Calculated properties

LiFeAsO4 (space group I-4) | PBE | density: 3.490 g/cm³ | mean distance to the nearest neighbour: 1.815 Å | lattice constant a: 4.924 Å | lattice constant c: 7.917 Å | mean distance from the Fe site to its 4 nearest neighbours: 2.007 Å
orthorhombic barium indium oxide (space group Ima2) | PBE | density: 6.077 g/cm³ | mean distance to the nearest neighbour: 2.244 Å | lattice constant a: 16.89 Å | lattice constant b: 6.241 Å | lattice constant c: 6.060 Å | mean distance from the Ba site to its 7 nearest neighbours: 2.815 Å; vs experiment: a = 16.754, b = 6.105, c = 5.973 Å (diffraction, on the paper's own axes)
Cu3Sb2 (space group Pn-3m) | PBEsol | density: 7.037 g/cm³ | mean distance to the nearest neighbour: 2.553 Å | lattice constant a: 5.895 Å | mean distance from the Cu site to its 4 nearest neighbours: 2.553 Å
rhombohedral Ga$_2$Sc$_2$YN$_5$ (space group R$\bar{3}$m) | PBEsol | density: 5.837 g/cm³ | mean distance to the nearest neighbour: 2.207 Å | lattice constant a: 3.184 Å | lattice constant c: 37.76 Å | mean distance from the Ga site to its 6 nearest neighbours: 2.178 Å
FeCo (space group Pm-3m) | PBEsol | density: 8.709 g/cm³ | mean distance to the nearest neighbour: 2.422 Å | lattice constant a: 2.797 Å | mean distance from the Co site to its 12 nearest neighbours: 2.547 Å; vs experiment: density = 8.23 g/cm³ (wairauite, calculated from X-ray cell), a = 2.856 Å (wairauite)
rhombohedral ZnPbSeTe (space group R3m) | PBEsol | density: 7.848 g/cm³ | mean distance to the nearest neighbour: 2.838 Å | lattice constant a: 4.130 Å | lattice constant c: 20.59 Å | mean distance from the Zn site to its 6 nearest neighbours: 2.785 Å
rhombohedral Zr$_4$S$_7$Se (space group R3m) | PBE | density: 3.797 g/cm³ | mean distance to the nearest neighbour: 2.585 Å | lattice constant a: 7.475 Å | lattice constant c: 18.12 Å | mean distance from the Zr site to its 6 nearest neighbours: 2.593 Å
rutile hafnium dioxide | PBE | density: 9.143 g/cm³ | mean distance to the nearest neighbour: 2.098 Å | lattice constant a: 4.865 Å | lattice constant c: 3.230 Å | mean distance from the Hf site to its 6 nearest neighbours: 2.099 Å; vs experiment: HfO2 (phase not stated): density = 10.2 g/cm³
hexagonal hafnium(IV) carbide (space group P6$_3$mc) | PBEsol | density: 10.20 g/cm³ | mean distance to the nearest neighbour: 2.153 Å | lattice constant a: 3.573 Å | lattice constant c: 22.44 Å | mean distance from the Hf site to its 4 nearest neighbours: 2.161 Å; vs experiment: HfC (Fm-3m): density = 12.65 g/cm³ (ceramic)
rhombohedral Ta$_2$CGe (space group R$\bar{3}$m) | PBEsol | density: 13.04 g/cm³ | mean distance to the nearest neighbour: 2.324 Å | lattice constant a: 3.150 Å | mean distance from the Ge site to its 12 nearest neighbours: 2.978 Å
tetragonal silver gallate (space group P4/mmm) | rev-vdW-DF2 | density: 6.744 g/cm³ | mean distance to the nearest neighbour: 2.077 Å | lattice constant a: 3.799 Å | lattice constant c: 3.576 Å | mean distance from the Ag site to its 4 nearest neighbours: 2.609 Å
rhombohedral Sc$_3$SbTe$_6$ (space group R3m) | PBE+D3(BJ) | density: 5.810 g/cm³ | mean distance to the nearest neighbour: 2.889 Å | lattice constant a: 4.108 Å | lattice constant c: 59.98 Å | mean distance from the Sc site to its 6 nearest neighbours: 2.921 Å
cubic InCuBaH$_6$ (space group F$\bar{4}$3m) | PBEsol | density: 4.739 g/cm³ | mean distance to the nearest neighbour: 1.897 Å | lattice constant a: 7.669 Å | mean distance from the In site to its 6 nearest neighbours: 2.080 Å
cubic Sc$_3$ZrN$_4$ (space group Pm$\bar{3}$m) | PBEsol | density: 5.195 g/cm³ | mean distance to the nearest neighbour: 2.242 Å | lattice constant a: 4.484 Å | mean distance from the Zr site to its 6 nearest neighbours: 2.242 Å
monoclinic GaSb$_3$Te$_6$ (space group Cm) | PBE+D3(BJ) | density: 6.540 g/cm³ | mean distance to the nearest neighbour: 2.905 Å | lattice constant a: 7.306 Å | lattice constant b: 4.244 Å | lattice constant c: 19.70 Å | β of the conventional cell: 93.84 °
Au2InScF6 (space group Fm-3m) | PBEsol | density: 7.584 g/cm³ | mean distance to the nearest neighbour: 2.234 Å | lattice constant a: 8.362 Å | mean distance from the Au site to its 12 nearest neighbours: 2.957 Å
Zr₄CoAg (space group I422) | PBE | density: 7.434 g/cm³ | mean distance to the nearest neighbour: 2.782 Å | lattice constant a: 6.684 Å | lattice constant c: 5.317 Å | mean distance from the Ag site to its 10 nearest neighbours: 2.807 Å
rhombohedral CaB$_3$C$_3$ (space group R3m) | PBEsol | density: 2.597 g/cm³ | mean distance to the nearest neighbour: 1.671 Å | lattice constant a: 6.521 Å | lattice constant c: 5.654 Å | mean distance from the Ca site to its 6 nearest neighbours: 2.693 Å
Zr3Ta2Si3 (space group P63/mcm) | r2SCAN | density: 8.386 g/cm³ | mean distance to the nearest neighbour: 2.707 Å | lattice constant a: 7.822 Å | lattice constant c: 5.379 Å | mean distance from the Ta site to its 8 nearest neighbours: 2.737 Å
zincblende zinc monoxide | r2SCAN | density: 5.692 g/cm³ | mean distance to the nearest neighbour: 1.976 Å | lattice constant a: 4.562 Å | mean distance from the O site to its 4 nearest neighbours: 1.976 Å; vs experiment: a = 4.47 Å (zinc-blende); ZnO (phase not stated): density = 5.68 g/cm³ (single crystal, hexagonal, class 6mm)
cubic Y2O3 (space group Ia-3), -1% biaxial strain in the (001) plane | PBEsol | density: 5.168 g/cm³ | mean distance to the nearest neighbour: 2.232 Å | shortest distance from Y to its first shell of neighbours: 2.227 Å | longest distance from Y to its first shell of neighbours: 2.317 Å | strain normal to the (001) plane: 1.012 %; vs experiment: unstrained Y2O3 (cubic, Ia-3): density = 5.03 g/cm³ (theoretical density)
orthorhombic bismuthyl chloride (space group Pnma) | PBE+D3(BJ) | density: 7.449 g/cm³ | mean distance to the nearest neighbour: 2.444 Å | lattice constant a: 7.134 Å | lattice constant b: 3.830 Å | lattice constant c: 8.500 Å | mean distance from the O site to its 3 nearest neighbours: 2.247 Å; vs experiment: BiOCl (P4/nmm): density = 7.7 g/cm³ (298 K)
orthorhombic TaAlS$_4$ (space group Cmmm) | PBEsol | density: 4.791 g/cm³ | mean distance to the nearest neighbour: 2.367 Å | lattice constant a: 8.011 Å | lattice constant b: 8.458 Å | lattice constant c: 3.439 Å | mean distance from the Ta site to its 6 nearest neighbours: 2.426 Å
rhombohedral SnMgSSe (space group R3m) | PBEsol | density: 4.745 g/cm³ | mean distance to the nearest neighbour: 2.742 Å | lattice constant a: 3.956 Å | lattice constant c: 19.68 Å | mean distance from the Sn site to its 6 nearest neighbours: 2.928 Å